DFT results

[r²SCAN+D3(BJ)] Br1 K1 O3 [R3m], ε_[1-100] = +2.4%, uniaxial: calculated E_gap = 4.14 eV
[WC] marcasite-type RuAs2 [Pnnm]: effective mass of electrons = 0.81 m₀
[PBEsol] ordered Sc0.75In0.25N [P-43m]: calculated min. direct gap = 2.092 eV
[PBE+U] Bi2 Fe2 O7 Rb2 [P-3m1]: unit cell dimension a = 6.075 angstrom, lattice parameter c = 8.713 angstrom
[PBEsol] gamma-TaNO, ε_[100] = -0.8%, uniaxial: maximum distance from O to its first-shell neighbors = 1.980 angstrom, mean strain normal to the load axis = 0.247 %
[LDA] In [I4/mmm]: average DOS within approximately ±0.2 eV of the Fermi level = 0.442 states/eV per atom, mean magnitude of the group velocity on the Fermi surface = 15.06 10⁵ m/s
[PBE+D4] ordered Al0.5Ga0.5P [P3m1], (0001) in-plane biaxial strain of +1%: hole effective mass (harmonic mean over directions) = 0.336 m₀
[WC] Cu2InGaO4 [P2/m]: calculated E_gap = 0.53 eV
[r²SCAN] Cu7 In4 Pd1 [P-3m1]: ρ_calc = 9.307 g/cc, mean nearest-neighbour distance = 2.631 angstrom, unit cell dimension a = 4.368 angstrom, lattice parameter c = 10.91 angstrom, average Pd-site bond length (8 nearest neighbors) = 2.765 angstrom
[PBEsol] Ni1 Si1 [Pmmn], ε_[010] = -1.2%, uniaxial: cell volume per atom = 11.3 Å³/atom [measured: unstrained Ni1 Si1 (Pnma): volume 12.15 Å³/atom (diffraction)]
[PBEsol] MgZn5O6 [C222], -3% uniaxial strain along [001]: maximum distance from Mg to its first-shell neighbors = 1.964 angstrom, mean strain normal to the load axis = 1.317 %
[PBEsol] C1 N8 Si5 [F-43m]: cell volume per atom = 7.7 Å³/atom
[HSEsol] matlockite-type BaFCl [P4/nmm]: calculated E_gap = 6.70 eV
[HSE06+D3(BJ)] Ge1 O6 Si2 [C222]: calculated min. direct gap = 6.234 eV
[PET-OMAD-S (machine-learned potential)] SnPb2S3 [I4/mmm], +0.75% uniaxial strain along [001]: cell volume per atom = 25.2 Å³/atom
[PBE] ordered Mg0.4Cd0.2Zn0.4O [R3m], +2% [11-20] uniaxial strain, lateral dimensions fixed: hole effective mass (harmonic mean over directions) = 0.935 m₀, E(ε) − E(0) = 2.539 meV atom⁻¹, uniaxial tensile stress (negative in compression) = 3.318 GPa
[PBEsol] Hf1 O4 V1 [P21/c], ε_[010] = +1.6%, uniaxial: largest local magnetic moment (spin contribution) = 0.986 μB, E(ε) − E(0) = 1.265 meV atom⁻¹, uniaxial tensile stress (negative in compression) = 2.436 GPa
[r²SCAN] Ni1 Ru2 [P4/nmm]: unit cell dimension a = 2.650 angstrom, lattice parameter c = 10.79 angstrom, ρ_calc = 11.43 g/cc, mean nearest-neighbour distance = 2.557 angstrom, shortest Ni–X distance (X in the first shell) = 2.467 angstrom, maximum distance from Ni to its first-shell neighbors = 2.650 angstrom
[PBE+D3(BJ)] Al1 As3 In5 P3 [P3m1]: hole effective mass (harmonic mean over directions) = 0.086 m₀
[PET-OMat-S (machine-learned potential)] RuNiPt2 [P4/mmm]: min. optical phonon freq. at Γ (imag. as negative) = 98.34 cm-1
[PBE+D3(BJ)] Bi2 Cl1 Sb1 Y2 [P3m1]: cell volume per atom = 31.1 Å³/atom
[PBE] Hf3 Sn1 Zr4 [Pmm2], ε_[001] = +3%, uniaxial: maximum distance from Hf to its first-shell neighbors = 3.314 angstrom, mean strain normal to the load axis = -0.890 %
[optB88-vdW] Mo4S3Se4Te [P3m1] (remark: doubtful: the gap is so narrow that the bands may be inverted): hole effective mass (harmonic mean over directions) = 1.334 m₀
[LAK] BaPd2Bi2 [P4/mmm]: E_form = -0.49 eV/atom
[PET-MAD-S 1.6 (machine-learned potential)] Cl1 F2 La2 Sb1 [P4mm] (remark: doubtful: the cell is unstable against strain in DFT): K0 = 72 GPa
[MACE-MPA-0 (machine-learned potential)] Mn5NiSnGe [Amm2]: E_form = -0.02 eV/atom
[PBEsol] Ge1 N2 Zn1 [R3m] (remark: without LO-TO splitting): top zone-centre optical mode = 761 cm-1 [measured: Ge1 N2 Zn1 (Pna21): highest zone-centre phonon 785.9 cm⁻¹ (single crystal, polarized micro-Raman)]
[PBE] Co2SiO4 [Fd-3m]: unit cell dimension a = 8.157 angstrom, ρ_calc = 5.138 g/cc, mean nearest-neighbour distance = 1.788 angstrom, shortest Co–X distance (X in the first shell) = 2.101 angstrom, maximum distance from Co to its first-shell neighbors = 2.101 angstrom [measured: a = 8.14 Å (γ (spinel), single crystal, X-ray diffraction), density 5.173 g/cm³ (γ (spinel), 296 K, X-ray diffraction)]
[PBEsol] Ag5Ti2F13 [C2/m], +1.5% biaxial strain in the (001) plane: maximum distance from Ag to its first-shell neighbors = 2.677 angstrom, out-of-plane strain ε⊥ for the (001) orientation = -1.933 %
[PBEsol] Al3 N6 Sc2 Y1 [C2/m], (001) in-plane biaxial strain of -2%: cell volume per atom = 10.1 Å³/atom
[PET-OMat-S (machine-learned potential)] ordered Cd1.5Mg0.5CoO3 [P31m] (remark: not the ground state): elastic constant C44 = 23.22 GPa, Voigt-Reuss-Hill Poisson ratio ν_VRH = 0.381, speed of sound (longitudinal, polycrystalline) = 5.034 km s⁻¹, transverse sound velocity vt of the polycrystalline aggregate = 2.204 km s⁻¹, Debye temperature (elastic) = 303.4 K
[r²SCAN] rosiaite (PbSb2O6), at a pressure of 4.5 GPa: cell volume per atom = 14.1 Å³/atom [measured: PbSb2O6 (P-31m) at ambient pressure: volume 14.49 Å³/atom (diffraction)]